Compound, Space group, Case, Theory, Remark, Result, experimental value
monoclinic Mg4NiPtS8, C2/m, -0.8% uniaxial strain along [100], r2SCAN, "doubtful: the average over energy may be far from the value at the Fermi level itself, and can even change the other way", electronic DOS in a window of about ±0.4 eV centered on the Fermi energy 0.336 states/eV per atom, -
Fe3Ir, P4/mmm, +3.6% biaxial strain in the (001) plane, PBEsol, -, electronic DOS in a window of about ±0.2 eV centered on the Fermi energy 0.805 states/eV per atom; ⟨vF⟩ 3.141 10⁵ m/s; spin polarisation of the electronic states near the Fermi level -13.57 %; largest on-site spin moment 2.735 μB; energy difference ΔE with respect to the unstrained lattice 25.20 meV/atom; average of the two in-plane principal stresses (tension taken as positive) 8.754 GPa, -
YAg, Cmcm, -, SCAN+rVV10, -, heat of formation -0.41 eV atom⁻¹, YAg (Pm-3m): formation enthalpy -53.6 kJ/mol
monoclinic Ti6C5O, C2/m, -, LAK, doubtful: it includes the strain energy of another functional's geometry, heat of formation -1.30 eV atom⁻¹, -
orthorhombic CFC-13 (CClF3), Cmc2_1, at 3 GPa, LDA, -, mh* (harmonic average over directions) 2.545 m0, -
monoclinic ordered Ta2.5Nb0.5S4, Pm, at 3 GPa, MACE-MPA-0 (machine-learned potential), -, mean atomic volume 18.8 Å^3/atom, -
tetragonal ordered Hf0.5Ti0.5O2, P-42_1m, -0.5% biaxial strain in the (001) plane, PBEsol, -, out-of-plane strain normal to (001) 0.318 %, -
tetragonal TiNi2Au, P4/mmm, -, PBEsol, -, mean atomic volume 13.1 Å^3/atom, -
orthorhombic ordered Si0.75Ge0.25C, Amm2, at 6 GPa, HSE06, -, length of lattice vector a 3.084 Å; lattice parameter b 7.422 Å; lattice parameter c 7.559 Å; volumetric mass density 3.934 g/cm³; mean nearest-neighbour distance 1.859 Å; minimum first-shell distance around C 1.848 Å, -
CsRbNaAs, P63mc, at 1 GPa, HSE06, -, computed smallest direct gap 0.895 eV, -
rhombohedral CoPtCu5, R3m, +2.4% biaxial strain in the (0001) plane, r2SCAN, -, net spin moment 0.26 μB/atom, -
tetragonal Cu2NiSn, P4/mmm, -4.5% uniaxial strain along [110], r2SCAN, -, lowest ω_opt(Γ) (< 0 if imaginary) 117.1 cm⁻¹, -
orthorhombic LaAgZn2Si, Imm2, -, r2SCAN, -, volumetric mass density 6.888 g/cm³; mean nearest-neighbour distance 2.651 Å; length of lattice vector a 4.230 Å; lattice parameter b 4.323 Å; lattice parameter c 10.70 Å; mean distance between the silver site and the 4 closest atoms 2.590 Å, -
tetragonal Ti7Bi, I4/mmm, -, PBEsol, -, mean atomic volume 17.5 Å^3/atom, -
tetragonal SrPO3, I4/mmm, -, LDA, -, heat of formation -2.55 eV atom⁻¹, -
tetragonal nickel(III) phosphate (NiPO4), I4_1/a, at 6 GPa, HSE06, -, largest on-site spin moment 2.137 μB, -
trigonal In2AlP2As, P3m1, -, LDA, -, mean atomic volume 23.9 Å^3/atom, -
hexagonal LaCuSe2, P6_3/mmc, -, HSE06+BSE, doubtful, electron–hole binding energy of the lowest direct excitonic state 0.419 eV, -
rhombohedral Ca2LaBiO6, R-3, -, r2SCAN, -, single-crystal elastic constant C33 158.0 GPa; single-crystal elastic constant C44 55.99 GPa; isotropic Poisson ratio (VRH) 0.285; polycrystalline longitudinal elastic wave velocity vl 5.812 km s⁻¹; polycrystalline shear wave velocity 3.189 km s⁻¹; Debye temperature from elastic constants 424.8 K, -
pyrite lithium superoxide, -, at 5 GPa, LDA, -, mean atomic volume 8.0 Å^3/atom, LiO2 (Fm-3m) at ambient pressure: volume 8.59 Å³/atom (diffraction)
monoclinic AlNi, C2/m, +1.5% biaxial strain in the (001) plane, MEAM (force field), doubtful: it relaxed to a cell whose proportions differ from the given one's by over 8%, energy difference ΔE with respect to the unstrained lattice 4.613 meV/atom; average of the two in-plane principal stresses (tension taken as positive) 3.667 GPa, -
monoclinic Zr4Pd3Au, Pm, -, r2SCAN, -, electronic DOS in a window of about ±0.2 eV centered on the Fermi energy 0.924 states/eV per atom, -
hexagonal Zr2InN, P6_3/mmc, +1% uniaxial strain along [0001], rVV10, -, computed Eg 0.00 eV, -
Pb5Ge6C, Pm, -, PBEsol, -, mean atomic volume 24.5 Å^3/atom, -
trigonal AgHf2N3, P-3m1, -, PBEsol, -, mh* (harmonic average over directions) 0.944 m0, -
monoclinic As4Se2S3, C2/c, -1.2% uniaxial strain along [100], r2SCAN+rVV10, doubtful, extinction coefficient at 589 nm 0.938, -
triclinic C5H5BrNO4Re, P-1, at 1 GPa, HSE06+D3(BJ), -, lowest ω_opt(Γ) (< 0 if imaginary) 23.09 cm⁻¹, -
tetragonal ordered Mg0.2Hg0.4Zn0.4Se, I-4m2, -, r2SCAN, -, conduction-band effective mass 0.09 m0, -
orthorhombic Ag3Au5Al6, Amm2, at 2.5 GPa, MVS, doubtful, electronic DOS in a window of about ±0.4 eV centered on the Fermi energy 0.194 states/eV per atom, -
trigonal Hf2MoSe2Te4, P3m1, -, rev-vdW-DF2, -, heat of formation -0.54 eV atom⁻¹, -
tetragonal LaSiBi2, P4/mmm, on the lattice of LaGeBi2, r2SCAN+rVV10, doubtful, electronic DOS in a window of about ±0.2 eV centered on the Fermi energy 0.632 states/eV per atom; ⟨vF⟩ 6.857 10⁵ m/s, -
orthorhombic Al3Si5N9O, Pbcm, -, r2SCAN, -, mh* (harmonic average over directions) 1.308 m0, -